Computed values

[r2SCAN meta-GGA] InAl7N8 (Cm), (001) face, terminated by InAlN2 over Al2N2 and, on the other side, terminated by Al2N over N: mean surface energy = 2.08 J/m², filled surface states above valence top = 0.54 eV, empty surface states below conduction bottom = 1.52 eV, mean tensile surface stress averaged over directions = -0.9 N/m
[r²SCAN with HSE06 band edges] Au3SbS3 (R3c), gold monovacancy (VAu), in the growth that favours it most: formation energy with Fermi level at valence band top (charge +2) = 1.25 eV, formation energy with Fermi level at valence band top (charge +1) = 1.50 eV, formation energy with Fermi level at valence band top (charge 0) = 1.06 eV, formation energy with Fermi level at valence band top (charge -1) = 1.48 eV, formation energy with Fermi level at valence band top (charge -3) = 6.03 eV
[r²SCAN+rVV10 with HSE06 band edges] Cd4Te3S (Pmn2_1), fluorine on the tellurium site (FTe), site 2a at 0 0.16 0.62: emission width at 300 K (hole capture at charge -1) = 0.36 eV
[r2SCAN meta-GGA] La4Cu3MoO12 (P21/m), (001) surface, ending in O over La2MoO5: tensile surface stress averaged over directions = 0.3 N/m
[r2SCAN meta-GGA] double perovskite NaPr2IrO6: volume = 13.1 Å³/atom; vs experiment: volume 13.03 Å³/atom (diffraction)
[r²SCAN with HSE06 band edges] Ga7AlAs8 (F-43m), oxygen on the arsenic site (OAs), site 16e at 0.38 0.38 0.38: transition level above valence band (+1/0) = 0.66 eV, transition level below conduction band (+1/0) = 0.80 eV, transition level above valence band (0/-1) = 0.82 eV, transition level below conduction band (0/-1) = 0.64 eV
[HSE06 hybrid DFT] HZO (HfZrO4) (Pc), complex of silicon on the hafnium site and tungsten on the hafnium site (SiHf–WHf), an ordered alloy: transition level above valence band (+3/+2) = 0.63 eV, transition level below conduction band (+3/+2) = 4.95 eV, transition level above valence band (+2/+1) = 3.26 eV, transition level below conduction band (+2/+1) = 2.32 eV, transition level above valence band (+1/0) = 3.85 eV, transition level below conduction band (+1/0) = 1.73 eV
[r²SCAN+rVV10] BaAu2Se2 (I4_1/amd), (110) face, terminated by half a plane of Au over BaSe2, from the bulk band edges: ionization energy = 5.61 eV
[r²SCAN with HSE06 band edges] MgSi2B12 (Pnma), boron monovacancy (VB), site 4c at 0.35 0.25 0.35: emission width at 300 K (hole capture at charge -1) = 0.33 eV
[r²SCAN+rVV10 with HSE06 band edges] K3Au3Sb2 (R-3m), barium on the potassium site (BaK), site 6c at 0 0 0.42, in the growth that favours it most (remark: further charges may be stable): formation energy with Fermi level at valence band top (charge +1) = -0.24 eV, formation energy with Fermi level at valence band top (charge 0) = 1.14 eV
[HSE06 hybrid DFT] monoclinic zirconia, complex of gallium on the zirconium site and lanthanum on the zirconium site (GaZr–LaZr): binding energy (positive if they attract) (Ga_Zr(-1) + La_Zr(-1) → Ga_Zr–La_Zr(-2)) = 0.29 eV
[r²SCAN+rVV10 with HSE06 band edges] CdGa4Sb4Se (R3m), Se on Sb's site, site 3a at 0 0 0.95: transition level above valence band (+1/0) = 0.79 eV, transition level below conduction band (+1/0) = 0.01 eV